Simulation summary

* tetragonal LaNi2N4 in I4_1/a: r2SCAN bulk modulus 139 GPa
* zinc-blende CdSe in F-43m: r2SCAN mean atomic volume 28.9 Å3/atom; vs measured: CdSe (P63mc): volume = 28.05 Å³/atom (diffraction)
* trigonal NiAu2In3 in P3m1: v2-sregTM density of states within about 0.2 eV of the Fermi energy 0.383 states/eV per atom
* tetragonal Mg3Cd2ZnTe6 in P-4m2, [001] axis strained uniaxially by +1%: HSE06 average transverse strain -0.391 %
* Hf3Zr2MnGaSb2 in Amm2, spins alternating (100) planes: r2SCAN density of states within about 0.4 eV of the Fermi energy 0.539 states/eV per atom, largest atomic spin magnetic moment 4.154 μB, energy relative to the FM-initialized state 120.3 meV per Mn atom
* Ba4AgAu2Bi in R3m, R3m order with 75% unlike pairs: r2SCAN formation enthalpy -0.75 eV/atom
* tetragonal HfAgZn6 in P4/mmm: BEEF-vdW mean atomic volume 16.4 Å3/atom
* hexagonal Ag3InSn2 in P6/mmm: MACE-MPA-0 (machine-learned potential) polycrystalline shear modulus in the Voigt-Reuss-Hill approximation 9.83 GPa, aggregate Young's modulus Y (VRH) 27.56 GPa, elastic constant C11 72.62 GPa, elastic constant C12 39.41 GPa, elastic constant C13 36.81 GPa, elastic constant C33 53.83 GPa
* rhombohedral InAlSb2 in R3m, -1% (0001) biaxial strain: PBEsol lowest q = 0 optical phonon frequency ν_opt (minus sign if imaginary) 36.47 1/cm
* triclinic RuCo3NiAg3 in P1, ordered P1 structure with 43% unlike-atom pairs: HSE06 calculated E_gap 0.00 eV
* RbGdSeS in P2/m: r²SCAN0 largest atomic spin magnetic moment 7.046 μB
* tetragonal Nb8Ta in I4/mmm: PBEsol mean atomic volume 17.5 Å3/atom
* orthorhombic TiPd3 in Pmmn, +1.5% (001) biaxial strain: MACE-MPA-0 (machine-learned potential) ΔE vs. the undeformed cell 5.528 meV/atom, avg. in-plane stress (+ = tension) 3.760 GPa
* triclinic C4H10O in P1, pressure: 6 GPa: DD-PBE0 calculated E_gap 10.01 eV
* tetragonal HfCo4Al5 in P4/mmm: r2SCAN D_calc 7.231 g/cm³, ⟨dNN⟩ 2.491 angstrom, cell length a 2.841 angstrom, c lattice constant 15.62 angstrom, mean distance between the hafnium site and the 12 closest atoms 2.914 angstrom
* MnFe5CoGe in P2/m: HSE06 density of states within about 0.4 eV of the Fermi energy 0.383 states/eV per atom, spin polarization around the Fermi energy -40.90 %, largest atomic spin magnetic moment 3.602 μB
* simple cubic BaBiO3, pressure: 1.5 GPa: r2SCAN calculated E_gap 0.00 eV
* tetragonal Mn4Si7 in P-4c2, [001] axis strained uniaxially by +1.6%: r2SCAN (remark: doubtful) average electronic part of the relative permittivity 25.74, static refractive index n(0) averaged over directions 5.074
* orthorhombic In2Al3As4Sb in Imm2: PET-OMat-S (machine-learned potential) formation enthalpy -0.30 eV/atom
* monoclinic MgFe2O3 in C2/m: PET-OMat-S (machine-learned potential) mean atomic volume 10.3 Å3/atom
* YLuNi2In4 in Amm2: PBEsol mean atomic volume 19.7 Å3/atom
* C3H12GaN in R3m: vdW-DF3-opt1 harmonic average of the effective mass of holes over crystal directions 1.819 m_0
* cubic MoCo in Pm-3m: TPSS (remark: not the ground state) magnetic moment 1.11 μB per atom
* tetragonal LiZr4TiGe4 in P4/m: SevenNet-l3i5 (machine-learned potential) bulk modulus 114 GPa